Computed values

DFT (r2SCAN) predicts that monoclinic Pd21PtGe8Te6 (No. 8) has a formation energy of -0.44 eV/atom. DFT (r2SCAN) gives CrB-type nickel monoboride an atomic volume of 7.9 A^3/atom. When it is measured, the volume is 8.02 Å³/atom (diffraction).